With rev-vdW-DF2, we obtain for C15 ZrZn2 (Fd-3m) a longitudinal velocity of sound of 5.06 km/s, a transverse sound velocity of 2.84 km/s and a T_Debye of 370 K. Experiment gives ZrZn2 (Fd-3m) a Debye temperature of 327 K (cubic Laves, MgCu2 type, calorimetric, low-temperature heat capacity).
Calculations on Na2WO4 (Fd-3m) with PBE+U yield a total (electronic + ionic) dielectric constant of 6.5. In experiments on Na2WO4 (Fd-3m), the static permittivity is 5.6 (powder, microwave dielectric measurement at 13.1 GHz).
Calculations on hexagonal LuCo3B2 (P6/mmm, hexagonal) with r²SCANh yield a cell volume per atom of 10.7 Å³/atom. In the lab, it shows a volume of 10.77 Å³/atom (diffraction).
Calculations on PbCuAsS3 (Pmn21) with r²SCANh yield a cell volume per atom of 23.1 Å³/atom. In experiments on PbCuAsS3 (Pmn21), the volume is 22.44 Å³/atom (diffraction).
Calculations on monoclinic NaSb (P21/c, monoclinic) with r²SCANh yield a calculated bandgap of 1.10 eV. As measured, NaSb (P21/c) has a band gap of 0.8 eV (monoclinic, approximate).
With PBE+U, we obtain for γ-Ag2WO4 (Fd-3m, cubic) a formation energy of -1.32 eV per atom. Experiment gives Ag2WO4 (phase not stated) a formation enthalpy of -965.71 kJ/mol.
With r²SCAN, we obtain for Ni a second-order elastic constant C66 of 149 GPa.
With r²SCAN, we obtain for bunsenite (NiO) a longitudinal velocity of sound of 7.19 km/s, a transverse sound velocity of 3.85 km/s and a T_Debye of 611 K. In experiments on it, the longitudinal speed of sound is 6.6 km/s (293 K), the transverse speed of sound is 3.65 km/s (298 K) and the Debye temperature is 595 K (NaCl structure, calorimetric).
With GGA-PBE, we obtain for orthorhombic YGa (Cmcm, orthorhombic) a cell volume per atom of 24.1 Å³/atom. Experiment gives YGa (Cmcm) a volume of 23.79 Å³/atom (diffraction).
With optB86b-vdW, we obtain for orthorhombic In4Se3 (Pnnm, orthorhombic) a cell volume per atom of 27.9 Å³/atom.
With optB88-vdW, we obtain for B3 AlP (remark: without LO-TO splitting) a highest-frequency Γ mode without LO–TO splitting of 429 cm-1. When it is measured, the zone-centre TO phonon is 439 cm⁻¹ (sphalerite, 298 K).
Calculations on karrooite (MgTi2O5) (Cmcm, orthorhombic) with optB86b-vdW yield a formation energy of -3.19 eV per atom. When MgTi2O5 (Cmcm) is measured, the formation enthalpy is -2509 kJ/mol (298 K, NIST-JANAF thermochemical tables).
Calculations on Zn2SiO4 (R-3) with HSE06 yield a calculated Eg^dir of 4.76 eV. When it is measured, the band gap is 5.4 eV (willemite).
With r²SCANh, we obtain for tetragonal RbH2PO4 a calculated Eg^dir of 7.12 eV.
With optB86b-vdW, we obtain for cubic La2O3 (Ia-3, cubic) an a-axis lattice constant of 11.340 Å. In the lab, La2O3 (Ia-3) shows a = 11.42 Å.
Calculations on C15 NdIr2 with optB86b-vdW yield an a-axis lattice constant of 7.643 Å. Measurements on it find a = 7.605 Å (C15 Cu2Mg type).
Calculations on La3LuSe6 (Pnnm) (on the r2SCAN+rVV10 structure) with HISS yield a calculated Eg^dir of 1.28 eV. Measurements on it find a band gap of 1.26 eV (powder, diffuse reflectance).
With BLYP, we obtain for zinc-blende InSb (F-43m) a formation energy of -0.21 eV per atom. Experimentally, InSb (F-43m) has a formation enthalpy of -34.1 kJ/mol, or -0.1767 eV/atom (298 K, tin solution calorimetry).
With optB88-vdW, we obtain for CdCr2S4 thiospinel a total magnetic moment per atom of 0.86 μ_B/atom. When it is measured, the saturation moment per atom is 0.8571 μB.
With RPBE, we obtain for chalcopyrite ZnSnP2 (I-42d, tetragonal) (remark: without LO-TO splitting) a highest-frequency Γ mode without LO–TO splitting of 329 cm-1.
Calculations on La5Si3 (I4/mcm) with GGA-PBEsol yield an a-axis lattice constant of 7.925 Å and a c lattice constant of 13.550 Å. Measurements on it find a = 7.976, c = 14.107 Å (diffraction).
With revPBE, we obtain for half-Heusler TiPtSn (F-43m) a calculated bandgap of 0.77 eV.
Calculations on Ni3Ti-type ZrPd3 with r²SCANh yield an a-axis lattice constant of 5.632 Å and a c lattice constant of 9.254 Å. Experiment gives it a = 5.612, c = 9.235 Å.
Calculations on phenacite (Be2SiO4) with vdW-DF3-opt2 yield a compression modulus of 182 GPa. Experiment gives it a bulk modulus of 212.8 GPa (isotropic average of measured elastic constants).
With r²SCAN+rVV10, we obtain for CdCl2-type MnCl2 a cohesive energy (Ec) of 3.70 eV per atom. Measurements on it find a cohesive energy of 3.5 eV per atom (heats of formation).
Calculations on gamma-Ge3N4 (Fd-3m, cubic) with optB88-vdW yield an a-axis lattice constant of 8.308 Å. Experimentally, it has a = 8.213 Å (powder, X-ray diffraction).
Calculations on tetragonal Cr5Si3 (I4/mcm, tetragonal) with PBE0 (remark: in its own antiferromagnetic order) yield a total magnetic moment per atom of 0.00 μ_B/atom.
With AM05, we obtain for MAX-phase Ti2GaN a cell volume per atom of 12.6 Å³/atom.
Calculations on orthorhombic MoBr3 (Pmmn, orthorhombic) with PBE+U yield a spin magnetic moment μS on the molybdenum atom of 2.35 μ_B.
Calculations on fcc Sr with r²SCAN0 yield a cell volume per atom of 58.3 Å³/atom. When it is measured, the volume is 56.32 Å³/atom (diffraction).
Calculations on Gd4GaSbS9 (Aea2) with PBE+D3 yield a calculated Eg^dir of 1.67 eV. When it is measured, the band gap is 2.41 eV (orthorhombic).
With HSE06, we obtain for layered perovskite La2Ti2O7 (P21, monoclinic) (at the r2SCAN geometry) a calculated bandgap of 4.48 eV. As measured, La2Ti2O7 (P21) has a band gap of 3.8 eV (monoclinic perovskite).